Crystal, Space group, System, Functional, Result, experimental value
CaPtSi3, I4mm, -, DFT (r2SCAN), "highest vibration at Γ, without the longitudinal shift 396 cm⁻¹; lowest optical vibration 127 cm⁻¹; frequency of Ca in step with its own copies 163.1 cm⁻¹", -
calcium metagermanate, Pbca, -, DFT (r2SCAN), "highest vibration at Γ, without the longitudinal shift 900 cm⁻¹; share of the strongest infrared line between 770 and 1250 cm⁻¹ in the strength of all 16 %; strength of the strongest infrared line between 770 and 1250 cm⁻¹ 491 km/mol per formula unit; strength per volume of all the infrared lines between 770 and 1250 cm⁻¹ 11.28 km/mol per Å³; strongest infrared line between 770 and 1250 cm⁻¹ 775 cm⁻¹", -
M'-lutetium orthotantalate, -, -, DFT (r2SCAN), "highest vibration at Γ, without the longitudinal shift 821 cm⁻¹; strongest Raman line between 700 and 1400 cm⁻¹ 821 cm⁻¹; scattering efficiency of the strongest Raman line between 700 and 1400 cm⁻¹ 258.6 10⁻⁹ per cm and steradian; share of the strongest Raman line between 700 and 1400 cm⁻¹ in the spectrum's area 33 %; scattering efficiency of all the Raman lines between 700 and 1400 cm⁻¹, longitudinal ones aside 262.9 10⁻⁹ per cm and steradian", -
Mg4Nb2O9, P-3c1, -, DFT (r2SCAN), "highest vibration at Γ, without the longitudinal shift 807 cm⁻¹; strongest Raman line between 120 and 400 cm⁻¹ 146 cm⁻¹; scattering efficiency of the strongest Raman line between 120 and 400 cm⁻¹ 63.3 10⁻⁹ per cm and steradian; share of the strongest Raman line between 120 and 400 cm⁻¹ in the spectrum's area 13 %; scattering efficiency of all the Raman lines between 120 and 400 cm⁻¹, longitudinal ones aside 200.9 10⁻⁹ per cm and steradian", -
YFe₄P₁₂, Im3̄, -, DFT (r2SCAN), "highest vibration at Γ, without the longitudinal shift 419 cm⁻¹; lowest optical vibration 101 cm⁻¹; frequency of Y in step with its own copies 112.2 cm⁻¹", -
MgScAlO₄, P2₁/m, -, r2SCAN+rVV10, "highest vibration at Γ, without the longitudinal shift 814 cm⁻¹; scattering efficiency of the strongest Raman line between 700 and 1400 cm⁻¹ 7.0 10⁻⁹ per cm and steradian; share of the strongest Raman line between 700 and 1400 cm⁻¹ in the spectrum's area 7 %; scattering efficiency of all the Raman lines between 700 and 1400 cm⁻¹, longitudinal ones aside 14.4 10⁻⁹ per cm and steradian", "MgScAlO4 (alloy, R-3m): highest zone-centre phonon = 840 cm⁻¹ (polarised Raman scattering)"
Y3P2Se, P-3m1, -, DFT (r2SCAN), "highest vibration at Γ, without the longitudinal shift 319 cm⁻¹", -
Ca₂ZnGe₂O₇, P4̄2₁m, -, DFT (r2SCAN), "highest vibration at Γ, without the longitudinal shift 858 cm⁻¹", -
lithium calcium orthosilicate, I4̄2m, -, r2SCAN+rVV10, "highest vibration at Γ, without the longitudinal shift 892 cm⁻¹; frequency of the strongest infrared line 892 cm⁻¹; share of the strongest infrared line in the strength of all 31 %; strength of the strongest infrared line 1501 km/mol per formula unit; strength per volume of all the infrared lines 59.42 km/mol per Å³", -
scheelite-type thulium orthovanadate, -, -, DFT (r2SCAN), "highest vibration at Γ, without the longitudinal shift 848 cm⁻¹; strongest Raman line between 700 and 1400 cm⁻¹ 848 cm⁻¹; scattering efficiency of the strongest Raman line between 700 and 1400 cm⁻¹ 742.3 10⁻⁹ per cm and steradian; share of the strongest Raman line between 700 and 1400 cm⁻¹ in the spectrum's area 41 %; scattering efficiency of all the Raman lines between 700 and 1400 cm⁻¹, longitudinal ones aside 852.1 10⁻⁹ per cm and steradian", "TmVO4 (I41/amd): highest zone-centre phonon = 898 cm⁻¹ (77 K, Raman scattering)"
CaMgZn₄, F4̄3m, -, DFT (r2SCAN), "highest vibration at Γ, without the longitudinal shift 221 cm⁻¹; lowest optical vibration 105 cm⁻¹; frequency of Ca in step with its own copies 196.3 cm⁻¹", -
GaPO4, F-43m, window: 770 1250, DFT (PBEsol), "highest vibration at Γ, without the longitudinal shift 1161 cm⁻¹", -